HSE06 run on delta-cesium lead iodide(010) slab, slab thickness = 9.5 Å finished: VBM depth below vacuum = 6.2 eV [experiment: CsPbI3 (orthorhombic perovskite, Pnma): ionisation energy = 6.25 eV (film, UPS with fitted band onset)]
HSE06@PBE run on InGaN2 (space group Pmn21), (100) surface, 5.0 Å film finished: VBM depth below vacuum = 6.1 eV